First-principles data

compound; symmetry; case; functional; remark; result; measured
Ba₂MgSe₂Cl₂; I4/mmm, No. 139; -; GGA-PBEsol; -; calculated lowest direct band-gap energy E_dir 2.513 eV; -
TiPtNi₂; Cmcm, No. 63; -; AM05; -; average DOS within approximately ±0.2 eV of the Fermi level 0.297 states/eV per atom; -
TiSiC₂; P3m1, No. 156; pressurized to 12 GPa; PBEsol+DMFT; -; "largest screened d-shell local moment in the paramagnetic phase 0.050 μB; largest instantaneous d-shell moment m_inst 1.469 μB"; -
ordered ZrS₀.₅SeTe₀.₅; P3m1, No. 156; -; HISS+SOC; -; calculated energy band gap 0.00 eV; -
Pt₈NiPd; P4/m, No. 83; +1.6% (001) biaxial strain, out-of-plane dimension fixed; GGA-PBEsol; -; net magnetic moment μ 0.18 Bohr magnetons per atom; -
Li₂H₄O₂BrI; Pmm2, No. 25; -0.5% [001] uniaxial strain; evGW@r2SCAN; -; calculated energy band gap 7.24 eV; -
CsLiZnS₂; C2/c, No. 15; -; HSE; -; CBM effective mass 0.29 m₀; -
silver aluminum telluride; P3m1, No. 156; -; r²SCAN; doubtful: the gap is so narrow that the bands may be inverted; CBM effective mass 0.22 m₀; -
TaTiGe; Fmmm, No. 69; -; r2SCAN+SOC; -; E_f -0.51 eV/atom; -
Mg2Y; I4/mmm; -; LDA; -; V/N 24.3 Å³/atom; Mg2Y (P63/mmc): volume = 25.47 Å³/atom (diffraction)
HfCr₂N; P4/nmm, No. 129; -; HSE; -; E_f -0.26 eV/atom; -
magnesium silicide; Fm3̄m, No. 225; biaxially strained by +2% in the (111) plane; GGA-PBEsol; -; lowest q = 0 optical phonon frequency ν_opt (minus sign if imaginary) 248.1 1/cm; -
CuAu-ordered InGaP2; P-4m2; -0.5% uniaxial strain along [001]; MACE-MPA-0 (machine-learned potential); -; V/N 23.7 Å³/atom; -
Ca₂AuGa₃; Cm, No. 8; -2.4% [001] uniaxial strain; SG4; -; "average DOS within approximately ±0.2 eV of the Fermi level 0.367 states/eV per atom; energy difference ΔE with respect to the unstrained lattice 3.266 meV atom⁻¹; applied uniaxial stress (σ > 0 for tension) -2.177 GPa"; -
ordered GaTe₀.₁₂₅Se₀.₈₇₅; P3m1, No. 156; +0.75% [112̄0] uniaxial strain; HSE06+D3(BJ); -; calculated energy band gap 1.42 eV; -
Sr₂Na₂AsPO₈; Amm2, No. 38; -; M11-L; -; CBM effective mass 0.51 m₀; -
AgTlGeBr₆; P312, No. 149; -; r²SCAN; -; E_f -0.70 eV/atom; -
Rh5Cd; P4/mmm; -; r2SCAN+rVV10; -; average DOS within approximately ±0.2 eV of the Fermi level 1.242 states/eV per atom; -
ordered Cd₀.₄Hg₀.₆Te; R3m, No. 160; biaxially strained by -1% in the (0001) plane; SevenNet-l3i5 (machine-learned potential); -; V/N 36.3 Å³/atom; -
CdNiSnSe₄; I4̄, No. 82; -; GGA-PBEsol; not the ground state; bulk elastic modulus 28 GPa; -
ZrNi₂P₂; I4/mmm, No. 139; -; CHGNet 0.3.0 (machine-learned potential); -; lowest q = 0 optical phonon frequency ν_opt (minus sign if imaginary) 61.21 1/cm; -
Sr₂AgCu; R3m, No. 160; -; GGA-PBEsol; -; "lowest q = 0 optical phonon frequency ν_opt (minus sign if imaginary) 72.56 1/cm; e-ph resistivity at 300 K (I ∥ ab) 12.34 micro-ohm cm; e-ph resistivity at 300 K (I ∥ c) 12.87 micro-ohm cm; electron-phonon mass enhancement parameter λ 0.164; mean free path l_e of conduction electrons at 300 K 16.61 nm"; -
LaPt2CuSi2; P-3m1; -; r²SCAN; -; "average DOS within approximately ±0.2 eV of the Fermi level 0.483 states/eV per atom; orientationally averaged unscreened plasma frequency 5.548 eV; ħω_p,ab 6.348 eV; bare c-axis plasma frequency ω_p,c 3.426 eV; directionally averaged resistivity–mean free path product 11.23 10⁻¹⁶ Ω m²; bulk resistivity × MFP, basal plane 9.159 10⁻¹⁶ Ω m²"; -
CN; Pnnm, No. 58; biaxially strained by -0.5% in the (010) plane; GGA-PBEsol; -; "energy difference ΔE with respect to the unstrained lattice 1.066 meV atom⁻¹; ⟨σ_∥⟩ (tension positive) -5.187 GPa"; -
Mo₃As₂P; R32, No. 155; -; r²SCAN; -; "average DOS within approximately ±0.4 eV of the Fermi level 0.435 states/eV per atom; arithmetic mean of the Voigt and Reuss shear moduli 123.3 GPa; Young's modulus (Voigt–Reuss–Hill average) 308.4 GPa; highest zone-center phonon frequency of the computed cell 359.2 1/cm; energy of mixing ΔE_mix (reference states: MoP and MoAs, both in space group P6̄m2) 17.61 meV atom⁻¹; Poisson's ratio (Voigt–Reuss–Hill average) 0.251"; -
ordered GaP₀.₆As₀.₄; C2, No. 5; -; GGA-PBEsol; -; E_f -0.37 eV/atom; -
Rb₂CdO₂; I4/mmm, No. 139; -; GGA-PBEsol; -; bulk elastic modulus 28 GPa; -
aluminum nitride; P4₂/mnm, No. 136; -; LDA; -; V/N 10.7 Å³/atom; AlN (P63mc): volume = 10.43 Å³/atom (diffraction)
MnZn₅; Cmmm, No. 65; -; LDA; -; V/N 12.8 Å³/atom; -
AuCd₅; P6̄2m, No. 189; in the unit cell of AuAg₅; GGA-PBEsol; -; "average DOS within approximately ±0.2 eV of the Fermi level 0.239 states/eV per atom; orientationally averaged unscreened plasma frequency 7.456 eV; ħω_p,ab 6.841 eV; bare c-axis plasma frequency ω_p,c 8.555 eV; directionally averaged resistivity–mean free path product 11.78 10⁻¹⁶ Ω m²; bulk resistivity × MFP, basal plane 13.84 10⁻¹⁶ Ω m²"; -
ScAuZnAl; F4̄3m, No. 216; -; rSCAN; -; "average DOS within approximately ±0.2 eV of the Fermi level 0.273 states/eV per atom; average v_F 8.780 10⁵ m/s"; -
Al3InS4Se2; Cm; -; r²SCAN; -; "highest zone-center phonon frequency of the computed cell 483.5 1/cm; energy of mixing ΔE_mix (reference states: In₂S₂Se and Al₂S₂Se, both in space group I41md) -1.252 meV atom⁻¹"; -